Simulation summary

* beta-uranium sesquinitride: r²SCAN V/N 14 Å³ per atom [measured: volume 13.82 Å³/atom (diffraction)]
* WMo2STeSe4 in Cm: r²SCAN+rVV10 V/N 21 Å³ per atom
* KBaSb in F-43m: HSE06 V/N 47 Å³ per atom
* CaCuBi in Pnma: r²SCAN (remark: doubtful: it relaxed to a cell whose proportions differ from the given one's by over 8%) V/N 25 Å³ per atom